Within r2SCAN meta-GGA, In3Sc2N5 (C2/m) is found to have a unit cell dimension a of 10.71 Å, a lattice parameter b of 3.268 Å, a lattice parameter c of 7.979 Å, a density of 6.859 g/cm3, a mean distance to the closest neighbouring atom of 2.278 Å and a conventional unit cell angle β of 119.0 deg.
Hf₅ScN₄ (C2/m, no. 12) was studied in r2SCAN meta-GGA, where its unit cell dimension a equals 13.60 Å, its lattice parameter b equals 3.223 Å, its lattice parameter c equals 6.495 Å, its density equals 11.96 g/cm3, its mean distance to the closest neighbouring atom equals 2.209 Å and its conventional unit cell angle β equals 104.3 deg.
Within r2SCAN meta-GGA, In₂Ni₄Au₃ (C2/m, no. 12) (+2% biaxial strain parallel to (001)) is found to have a unit cell dimension a of 8.187 Å, a lattice parameter b of 4.185 Å, a lattice parameter c of 8.064 Å, a density of 12.89 g/cm3, a mean distance to the closest neighbouring atom of 2.632 Å and a shortest In–neighbor distance in the first coordination shell of 2.596 Å.
C₆H₉N₃S₂ (P2₁, no. 4) (-1.2% biaxial strain parallel to (001)) was studied in r2SCAN+D3(BJ), where its unit cell dimension a equals 6.031 Å, its lattice parameter b equals 7.366 Å, its lattice parameter c equals 10.20 Å, its density equals 1.373 g/cm3, its mean distance to the closest neighbouring atom equals 1.177 Å and its shortest S–neighbor distance in the first coordination shell equals 1.672 Å.
Within r2SCAN meta-GGA, Zn₃HgSTe₃ (R3m, no. 160) (+0.75% biaxial strain parallel to (0001)) is found to have a unit cell dimension a of 4.309 Å, a lattice parameter c of 42.00 Å, a density of 5.987 g/cm3, a mean distance to the closest neighbouring atom of 2.565 Å, a shortest Zn–neighbor distance in the first coordination shell of 2.326 Å and a longest Zn–X distance (X = first-shell neighbor) of 2.643 Å.
Within HSE06+D3, C₆H₁₀Cl₄N₄Sn (P-1, no. 2) (at p = 4 GPa) is found to have a unit cell dimension a of 6.758 Å, a lattice parameter b of 6.797 Å, a lattice parameter c of 7.122 Å, a density of 2.343 g/cm3, a mean distance to the closest neighbouring atom of 1.275 Å and a shortest H–neighbor distance in the first coordination shell of 1.037 Å.
Within DFT (PBEsol), FeB-type MnB (Pnma) is found to have a unit cell dimension a of 5.360 Å, a lattice parameter b of 2.962 Å, a lattice parameter c of 4.069 Å, a density of 6.758 g/cm3 and a mean distance to the closest neighbouring atom of 1.969 Å. Experimentally, it has a = 5.563, b = 2.977, c = 4.147 Å (300 K, diffraction, on the paper's own axes) and a density of 6.2 g/cm³ (288 K).
Within r2SCAN+rVV10, GeSb4Se7 (P-3m1) (at 2 GPa) is found to have a unit cell dimension a of 3.982 Å, a lattice parameter c of 21.93 Å, a density of 6.132 g/cm3, a mean distance to the closest neighbouring atom of 2.792 Å, a shortest Sb–neighbor distance in the first coordination shell of 2.773 Å and a longest Sb–X distance (X = first-shell neighbor) of 2.969 Å.
Within r2SCAN+rVV10, Pt₂Se₃ (R-3m, no. 166) is found to have a unit cell dimension a of 3.744 Å, a lattice parameter c of 50.27 Å, a density of 10.24 g/cm3 and a mean distance to the closest neighbouring atom of 2.487 Å.
A sheet of H2CoO2 (spins parallel) was studied in DFT (PBEsol), where its unit cell dimension a equals 3.044 Å and its thickness d from the bottommost to the topmost atom equals 4.089 Å.
Within r2SCAN meta-GGA, NbTa₃N₄ (Imm2, no. 44) (+0.5% biaxial strain parallel to (010)) is found to have a unit cell dimension a of 2.958 Å, a lattice parameter b of 11.52 Å, a lattice parameter c of 5.124 Å, a density of 13.15 g/cm3, a mean distance to the closest neighbouring atom of 2.229 Å and a shortest Nb–neighbor distance in the first coordination shell of 2.241 Å.
CAsF5N2OS2 (P21/c) was studied in HSE06+D3, where its unit cell dimension a equals 8.013 Å, its lattice parameter b equals 10.24 Å, its lattice parameter c equals 9.797 Å, its density equals 2.719 g/cm3, its mean distance to the closest neighbouring atom equals 1.582 Å and its conventional unit cell angle β equals 118.2 deg. When it is measured, a = 7.976, b = 10.408, c = 9.705 Å (crystal structure determination, on the paper's own axes).
Within r2SCAN meta-GGA, Sn₄CuAuPd₂ (P-3m1, no. 164) is found to have a unit cell dimension a of 4.139 Å, a lattice parameter c of 10.95 Å, a density of 9.689 g/cm3 and a mean distance to the closest neighbouring atom of 2.700 Å.
C6H13ClN2 (Cmc21) (at 1 GPa) was studied in r2SCAN+D3(BJ) (remark: doubtful: two programs disagree under rVV10), where its unit cell dimension a equals 6.894 Å. Experimentally, C6H13ClN2 (Cmc21) has a = 7.368, b = 10.076, c = 10.227 Å (295 K, diffraction, on the paper's own axes).
Within r2SCAN meta-GGA, Zn₆FePtBa₂ (Fm-3m, no. 225) (at p = 8 GPa) is found to have a unit cell dimension a of 9.317 Å, a density of 7.538 g/cm3, a mean distance to the closest neighbouring atom of 2.468 Å, a shortest Pt–neighbor distance in the first coordination shell of 2.420 Å, a longest Pt–X distance (X = first-shell neighbor) of 2.420 Å and a (V − V_0)/V_0 of -9.145 %.
Within HSE06 hybrid DFT, CuLi₃F₆ (R3, no. 146) is found to have a unit cell dimension a of 4.968 Å, a lattice parameter c of 13.60 Å, a density of 3.400 g/cm3 and a mean distance to the closest neighbouring atom of 1.908 Å.
Within r2SCAN meta-GGA, GeC (P3m1, no. 156) (at p = 10 GPa) is found to have a unit cell dimension a of 3.177 Å, a lattice parameter c of 13.01 Å, a density of 6.179 g/cm3, a mean distance to the closest neighbouring atom of 1.946 Å, a shortest Ge–neighbor distance in the first coordination shell of 1.946 Å and a longest Ge–X distance (X = first-shell neighbor) of 1.955 Å.
Within r2SCAN meta-GGA, CuCo₂Ti₃ (P-3m1, no. 164) is found to have a unit cell dimension a of 4.263 Å, a lattice parameter c of 5.240 Å, a density of 6.544 g/cm3 and a mean distance to the closest neighbouring atom of 2.603 Å.
Within r2SCAN meta-GGA, FeCrV₂ (Fm-3m, no. 225) is found to have a unit cell dimension a of 5.730 Å, a density of 7.406 g/cm3, a mean distance to the closest neighbouring atom of 2.481 Å, a shortest V–neighbor distance in the first coordination shell of 2.481 Å and a longest V–X distance (X = first-shell neighbor) of 2.481 Å.
SnO₂ (I4/m, no. 87) was studied in r2SCAN meta-GGA, where its unit cell dimension a equals 10.67 Å, its lattice parameter c equals 3.197 Å, its density equals 5.501 g/cm3 and its mean distance to the closest neighbouring atom equals 2.057 Å. Experiment gives SnO2 (P42/mnm) a density of 7 g/cm³ (288 to 298 K).
Ni₂Co₃Fe (Amm2, no. 38) was studied in DFT (PBEsol), where its unit cell dimension a equals 3.987 Å, its lattice parameter b equals 2.455 Å, its lattice parameter c equals 12.87 Å, its density equals 9.231 g/cm3 and its mean distance to the closest neighbouring atom equals 2.445 Å.
Within r2SCAN meta-GGA, Ga₂PdCo₂IrMn₂ (P-4m2, no. 115) is found to have a unit cell dimension a of 4.209 Å, a lattice parameter c of 5.909 Å, a density of 10.56 g/cm3 and a mean distance to the closest neighbouring atom of 2.566 Å.
PtP (R-3m) was studied in r2SCAN meta-GGA, where its unit cell dimension a equals 3.932 Å, its lattice parameter c equals 14.77 Å, its density equals 11.39 g/cm3, its mean distance to the closest neighbouring atom equals 2.367 Å, its shortest P–neighbor distance in the first coordination shell equals 2.367 Å and its longest P–X distance (X = first-shell neighbor) equals 2.492 Å.
Mg2SiS4 (P-3m1) (+1% uniaxial strain along [11-20]) was studied in HSE06 hybrid DFT, where its unit cell dimension a equals 7.355 Å, its lattice parameter c equals 5.932 Å, its density equals 2.432 g/cm3, its mean distance to the closest neighbouring atom equals 2.258 Å, its shortest Mg–neighbor distance in the first coordination shell equals 2.555 Å and its longest Mg–X distance (X = first-shell neighbor) equals 2.720 Å.
Within DFT (PBEsol), GaFe₄ (I4/m, no. 87) is found to have a unit cell dimension a of 5.542 Å, a lattice parameter c of 3.793 Å, a density of 8.355 g/cm3 and a mean distance to the closest neighbouring atom of 2.459 Å.
Ga₃NAs₂ (I-4m2, no. 119) (+1.6% biaxial strain parallel to (001)) was studied in r2SCAN meta-GGA, where its unit cell dimension a equals 3.815 Å, its lattice parameter c equals 15.43 Å, its density equals 5.515 g/cm3, its mean distance to the closest neighbouring atom equals 2.263 Å, its shortest As–neighbor distance in the first coordination shell equals 2.402 Å and its longest As–X distance (X = first-shell neighbor) equals 2.406 Å.
Within r2SCAN meta-GGA, W5Si3 (I4/mcm) is found to have a unit cell dimension a of 9.623 Å, a lattice parameter c of 4.935 Å, a density of 14.59 g/cm3, a mean distance to the closest neighbouring atom of 2.511 Å, a shortest W–neighbor distance in the first coordination shell of 2.467 Å and a longest W–X distance (X = first-shell neighbor) of 3.213 Å. As measured, W5Si3 (I4/mcm) has a = 9.64 Å (tetragonal) and a density of 14.86 g/cm³ (tetragonal).
Within rev-vdW-DF2, Mg3Sn4GeO8 (Pm) (at 3 GPa) is found to have a unit cell dimension a of 6.145 Å, a lattice parameter b of 3.364 Å, a lattice parameter c of 11.80 Å, a density of 5.101 g/cm3, a mean distance to the closest neighbouring atom of 2.029 Å and a shortest Mg–neighbor distance in the first coordination shell of 1.926 Å.
PbSi₅ (Fmm2, no. 42) (at p = 1 GPa) was studied in r2SCAN meta-GGA, where its unit cell dimension a equals 3.964 Å, its lattice parameter b equals 9.572 Å, its lattice parameter c equals 30.10 Å, its density equals 4.044 g/cm3, its mean distance to the closest neighbouring atom equals 2.396 Å and its shortest Pb–neighbor distance in the first coordination shell equals 2.594 Å.
C₂I₄O₂Pt₂ (C2/c, no. 15) was studied in r2SCAN+D3(BJ), where its unit cell dimension a equals 10.66 Å, its lattice parameter b equals 8.964 Å, its lattice parameter c equals 13.03 Å, its density equals 5.481 g/cm3, its mean distance to the closest neighbouring atom equals 1.879 Å and its conventional unit cell angle β equals 111.9 deg.
HCl (Pnma, no. 62) (at p = 1.5 GPa) was studied in r2SCAN+rVV10, where its unit cell dimension a equals 4.915 Å, its lattice parameter b equals 5.404 Å, its lattice parameter c equals 4.734 Å, its density equals 1.926 g/cm3, its mean distance to the closest neighbouring atom equals 1.309 Å and its shortest interatomic distance involving H equals 1.309 Å. As measured, HCl (cubic, Fm-3m) at ambient pressure has a density of 1.48 g/cm³ (98.36 K).
Within r2SCAN meta-GGA, HfSi₂O₆ (C222, no. 21) (at p = 5 GPa) is found to have a unit cell dimension a of 5.097 Å, a lattice parameter b of 9.600 Å, a lattice parameter c of 5.906 Å, a density of 3.800 g/cm3 and a mean distance to the closest neighbouring atom of 1.634 Å.